Compound	Symmetry	System	Theory	Remark	Result	experiment
Sr2CaF6	#164	neutral V_{Sr}, 36-atom host supercell, chemical potentials taken from the elemental phases	GGA-PBE	doubtful: it includes the strain energy of another functional's geometry	defect formation energy 13.59 eV	-
reidite (ZrSiO4)	I41/a	(001) surface, 10.5 Å film	GGA-PBE	-	E_vac − E_CBM 3.47 eV	-
GaAl5P6	#6	Se_{P} (site 6 of 6), site fraction 1/12	AM05	-	calculated widest band gap in the vicinity of the Fermi level 1.255 eV; calculated ε(lowest unoccupied) − ε(highest occupied) 0.000 eV	-
tetragonal SrTiO3	I4/mcm	-	HSE06+D3(BJ)	-	calculated band-gap energy 3.47 eV	band gap = 3.25 eV (perovskite, single crystal, 8 K, time-gated photoluminescence)